Computed values

Compound & Space group & System & observed & Theory & Remark & Result \\
\hline
cadmium manganese sulfide CdMnS$_2$ & Cm, #8 & -2.4% uniaxial strain along [010] & - & HSE06 & - & magnetic moment per atom 0.0 μ_B/atom \\
HfNbCN & R3m, #160 & - & - & r²SCAN+rVV10 & - & calculated bandgap energy 0.0 eV \\
titanium tin sulfide TiSn$_3$S$_8$ & R$\bar{3}$m, #166 & - & - & PBEsol & - & CBM effective mass 0.57 m_0 \\
calcium aluminum tantalum oxide Ca$_2$AlTaO$_6$ & I4/m, #87 & at 16 GPa & - & HSE06@PBE & - & calculated bandgap energy 6.2 eV \\
NaSc2AuO4 & C2/m & -0.8% uniaxial strain along [100] & - & MACE-MPA-0 (machine-learned potential) & - & energy relative to the unstrained structure 0.499 meV/atom; uniaxial normal stress (compression negative) -1.349 GPa \\
FeSb2 & Pnnm & started as Pnn2 & - & rVV10 & doubtful & density of states within about 0.2 eV of the Fermi energy 0.536 states/eV per atom \\
cobalt platinum boride CoPtB & Fmmm, #69 & - & - & PET-OMat-S (machine-learned potential) & doubtful: it relaxed to a cell whose proportions differ from the given one's by over 8%; without LO-TO splitting & highest Γ-point phonon frequency 434 cm-1 \\
ordered BaZr$_{0.5}$Ti$_{0.5}$Se$_3$ & Pmm2, #25 & - & - & PBE & - & formation enthalpy -1.5 eV per atom \\
NaYAsBr & R3m, #160 & at 8 GPa & - & LDA & without LO-TO splitting & highest Γ-point phonon frequency 236 cm-1 \\
ordered ZnSi$_{0.5}$Ge$_{0.5}$N$_2$ & Pc, #7 & +2% biaxial strain in the (001) plane, other dimensions held & - & PBEsol & - & CBM effective mass 0.24 m_0 \\
Mn2PBr & Cm & - & - & PBEsol & - & density of states within about 0.4 eV of the Fermi energy 0.412 states/eV per atom; maximum local spin moment 3.689 μB \\
CdPTe$_3$ & C2/m, #12 & -1.5% uniaxial strain along [100] & - & PBE+D3(BJ) & - & a-axis length 6.876 Å; unit-cell parameter b 12.16 Å; unit-cell edge length c 7.422 Å; density 5.886 g/cc; mean nearest-neighbour distance 2.527 Å; shortest Cd–neighbor distance in the first coordination shell 2.993 Å \\
Lu$_2$Ge$_2$O$_5$ & P$\bar{3}$m1, #164 & - & - & r2SCAN & - & calculated bandgap energy 0.8 eV \\
Cu2ZnSnSe4 & I-42m & - & Cu2ZnSnSe4 (I-4): formation enthalpy = -391.91 kJ/mol (298 K, calorimetry from elements) & MACE-MPA-0 (machine-learned potential) & - & formation enthalpy -0.4 eV per atom \\
ordered PdGe$_{0.25}$Si$_{0.75}$ & Pm, #6 & - & - & PBEsol & - & formation enthalpy -0.6 eV per atom \\
RbC$_8$ (rubidium graphite) & P6/mmm, #191 & +1% uniaxial strain along [0001] & - & LDA & - & ⟨ε$_⊥$⟩ -0.018 % \\
cubic tripotassium bismuthide & Fm$\bar{3}$m, #225 & +2% uniaxial strain along [110] & - & rev-vdW-DF2 & - & frequency of the lowest Γ-point optical mode (negative values denote imaginary frequencies) 52.57 cm-1 \\
ordered Hg$_{0.5}$Zn$_{0.5}$Te & P3m1, #156 & - & - & Stillinger-Weber (force field) & without LO-TO splitting & highest Γ-point phonon frequency 266 cm-1 \\
tantalum tungsten molybdenum selenide TaW$_2$MoSe$_8$ & Pmm2, #25 & - & - & LDA & doubtful: it includes the strain energy of another functional's geometry & formation enthalpy -0.7 eV per atom \\
cesium gold cadmium sulfide Cs$_2$Au$_4$CdS$_4$ & Ibam, #72 & - & - & PBE & - & hole conductivity effective mass (directional harmonic mean) 2.521 m_0 \\
lead titanium tin oxide Pb$_2$TiSnO$_6$ & Pmm2, #25 & +1% uniaxial strain along [100], other dimensions held & - & PBE & - & calculated bandgap energy 1.8 eV \\
strontium palladium arsenide SrPd$_2$As$_2$ & I4/mmm, #139 & - & - & PBE & doubtful: it includes the strain energy of another functional's geometry & formation enthalpy -0.8 eV per atom \\
Na2NiO2 & Immm & +3% uniaxial strain along [100] & unstrained Na2NiO2 (Cmc21): volume = 11.84 Å³/atom (diffraction) & r2SCAN & - & V/N 12 Å³/atom \\
PtPdNi2Ge4 & Pm & - & - & LDA & - & formation enthalpy -0.4 eV per atom \\